Calculated properties

ordered In₀.₅Ga₀.₂₅Al₀.₂₅Sb in Pmm2, substitutional Sn impurity at the Sb site (next to 2 Al and 2 In), 1/16 substitution; DFT-PBEsol; lattice constant a: 4.468 Å; lattice constant b: 8.898 Å; lattice constant c: 6.361 Å; mean distance from the doped site to its 4 nearest neighbours: 2.703 Å; change in volume per atom: -0.071 %
LaMg₄Si₃ in P4/mmm, substitutional Bi impurity at the Si site (8-fold site), 1/12 substitution; DFT-PBEsol; lattice constant a: 4.434 Å; lattice constant c: 8.775 Å; mean distance from the doped site to its 8 nearest neighbours: 2.907 Å; change in volume per atom: 2.707 %
zincblende AlAs in F-43m, substitutional In impurity at the Al site, 1/27 substitution; DFT-PBE; lattice constant a: 5.745 Å; mean distance from the doped site to its 4 nearest neighbours: 2.623 Å; change in volume per atom: 0.832 %
CuAu-ordered Ga₀.₅Al₀.₅As, substitutional In impurity at the Ga site, 1/8 substitution; DFT-PBEsol; lattice constant a: 4.031 Å; lattice constant c: 5.691 Å; mean distance from the doped site to its 4 nearest neighbours: 2.604 Å; change in volume per atom: 1.357 %
TiSiC₂ in P3m1, biaxially strained by +2% in the ordered crystal's own (0001) plane; DFT-PBEsol; lattice constant a: 3.242 Å; lattice constant c: 10.44 Å
ordered Mg₀.₅Zn₀.₅O in P3m1, substitutional Al impurity at the Zn site (site 1 of 3), 1/9 substitution; DFT-PBE; lattice constant a: 3.296 Å; lattice constant c: 15.65 Å; mean distance from the doped site to its 4 nearest neighbours: 1.812 Å; change in volume per atom: -0.045 %
Bi₂Se₃ in Pnma; DFT-PBEsol; lattice constant a: 11.72 Å; lattice constant b: 4.106 Å; lattice constant c: 11.40 Å; density: 7.931 g/cm³; mean distance to the nearest neighbour: 2.797 Å; shortest distance between two atoms: 2.746 Å [experiment: a = 11.83, b = 4.09, c = 11.62 Å (diffraction, on the paper's own axes); Bi2Se3 (R-3m): density 7.51 g/cm³ (298 K)]
SiO₂ in Cc; DFT (LDA); lattice constant a: 5.075 Å; lattice constant b: 8.553 Å; lattice constant c: 8.228 Å; density: 2.236 g/cm³; mean distance to the nearest neighbour: 1.608 Å; β of the conventional cell: 92.28 ° [experiment: a = 18.54, b = 4.99, c = 23.83 Å (X-ray diffraction, on the paper's own axes), density 2.26 g/cm³ (low tridymite (monoclinic))]
CdZn5 in P-6m2, Al substituting for Zn (site 3 of 3), 1 in 20; DFT (r2SCAN); lattice constant a: 2.855 Å; lattice constant c: 13.34 Å; mean distance from the doped site to its 12 nearest neighbours: 2.774 Å; change in volume per atom: 0.700 %
ordered Al₀.₇₅In₀.₂₅P₀.₂₅As₀.₇₅ in Pm; DFT-PBEsol; lattice constant a: 6.647 Å; lattice constant b: 4.031 Å; lattice constant c: 6.983 Å
BaSb₂O₆ in P-31m, substitutional Sr impurity at the Ba site, 1/6 substitution; DFT-PBE; lattice constant a: 5.386 Å; lattice constant c: 5.781 Å; mean distance from the doped site to its 6 nearest neighbours: 2.663 Å; change in volume per atom: -1.200 %
GeBi₂Te₄ in R3m, substitutional As impurity at the Te site (next to 6 Bi), dopant: As, 25%; r2SCAN+rVV10; lattice constant a: 4.184 Å; lattice constant c: 41.12 Å; mean distance from the doped site to its 6 nearest neighbours: 2.986 Å; change in volume per atom: -9.027 %
GaAlO₃, substitutional Sn impurity at the Ga site in a sheet, 1/7 substitution; DFT-PBEsol; lattice constant a: 3.002 Å; height between the outermost atoms: 4.543 Å; mean distance from the doped site to its 4 nearest neighbours: 2.042 Å; change in area per atom: 1.925 %
ordered Si₀.₅Ge₀.₂₅Sn₀.₂₅ in R3m; DFT (r2SCAN); lattice constant a: 4.085 Å; lattice constant c: 20.09 Å
TiNb2N3 in Cmcm, Hf substituting for Nb (site 1 of 2), 12.5% Hf; DFT (r2SCAN); lattice constant a: 2.976 Å; lattice constant b: 15.44 Å; lattice constant c: 5.416 Å; mean distance from the doped site to its 6 nearest neighbours: 2.215 Å; change in volume per atom: 0.806 %
TiPI in P3m1, substitutional Se impurity at the P site, 1/9 substitution; PBE+D3(BJ); lattice constant a: 3.655 Å; lattice constant c: 5.999 Å; mean distance from the doped site to its 3 nearest neighbours: 2.549 Å; change in volume per atom: 1.021 %
Ti2V2GeSi7 in C2, Cu substituting for Si (next to 5 Si, 3 Ti and 2 V), 14.3% Cu; DFT-PBE; lattice constant a: 8.544 Å; lattice constant b: 8.156 Å; lattice constant c: 4.761 Å; mean distance from the doped site to its 10 nearest neighbours: 2.634 Å; change in volume per atom: 0.936 %
Ge4SiC3 in P3m1; DFT-PBE; lattice constant a: 3.372 Å; lattice constant c: 11.77 Å; density: 5.083 g/cm³; mean distance to the nearest neighbour: 1.986 Å; shortest distance between two atoms: 1.568 Å
TiAl₂, (010) thin film, ≈12-Å-thick layer; DFT-PBE; lattice constant a: 3.933 Å; lattice constant b: 4.006 Å; mean distance to the nearest neighbour: 2.728 Å; height between the outermost atoms: 10.32 Å
Sr₂ZrRuO₆ in I4/m; DFT-PBEsol; lattice constant a: 5.628 Å; lattice constant c: 8.070 Å
CuAl2-type CrSb₂ in I4/mcm; DFT-PBEsol; lattice constant a: 6.415 Å; lattice constant c: 5.659 Å
ScTaCo2 in P4/mmm; DFT-PBE; lattice constant a: 3.082 Å; lattice constant c: 6.355 Å
InAl₂N₃ in Cm; DFT-PBE; lattice constant a: 12.08 Å; lattice constant b: 3.255 Å; lattice constant c: 7.724 Å
VO₂, (100) thin film, ≈11-Å-thick layer; DFT-PBEsol; lattice constant a: 2.805 Å; lattice constant b: 4.537 Å; mean distance to the nearest neighbour: 1.846 Å; height between the outermost atoms: 11.10 Å
ordered Sn₀.₃₇₅Si₀.₁₂₅Ge₀.₅ in P3m1, substitutional Sb impurity at the Ge site (next to 1 Ge and 3 Si), dopant: Sb, 6.25%; DFT-PBEsol; lattice constant a: 4.249 Å; lattice constant c: 13.84 Å; mean distance from the doped site to its 4 nearest neighbours: 2.690 Å; change in volume per atom: 1.667 %
SiGe₂N₄ in P2₁/m; DFT-PBEsol; lattice constant a: 7.884 Å; lattice constant b: 3.024 Å; lattice constant c: 7.916 Å
Cd4S2SeTe in Pm; DFT (r2SCAN); lattice constant a: 7.067 Å; lattice constant b: 4.327 Å; lattice constant c: 7.483 Å
Cd₆Se₅Te in R3, substitutional Cu impurity at the Cd site (site 3 of 4), 1/12 substitution; DFT (LDA); lattice constant a: 7.389 Å; lattice constant c: 20.92 Å; mean distance from the doped site to its 4 nearest neighbours: 2.414 Å; change in volume per atom: -2.841 %
GeC in P3m1, substitutional N impurity at the C site (site 4 of 5), 1/20 substitution; DFT (r2SCAN); lattice constant a: 3.228 Å; lattice constant c: 13.20 Å; mean distance from the doped site to its 4 nearest neighbours: 2.020 Å; change in volume per atom: 0.003 %
W3MoS5Se3 in P3m1, Sb substituting for Se (site 1 of 3), 1 in 9; PBE+D3(BJ); lattice constant a: 3.200 Å; lattice constant c: 24.81 Å; mean distance from the doped site to its 3 nearest neighbours: 2.773 Å; change in volume per atom: 0.456 %
MgGeO₃ in C2/m; DFT-PBEsol; lattice constant a: 12.68 Å; lattice constant b: 3.046 Å; lattice constant c: 5.819 Å; density: 4.375 g/cm³; mean distance to the nearest neighbour: 1.817 Å; β of the conventional cell: 101.8 ° [experiment: MgGeO3 (ilmenite, R-3): density 4.97 g/cm³]
TiSiO₄ in Cmmm; DFT-PBEsol; lattice constant a: 6.239 Å; lattice constant b: 6.294 Å; lattice constant c: 2.786 Å; density: 4.249 g/cm³; mean distance to the nearest neighbour: 1.826 Å; shortest distance between two atoms: 1.808 Å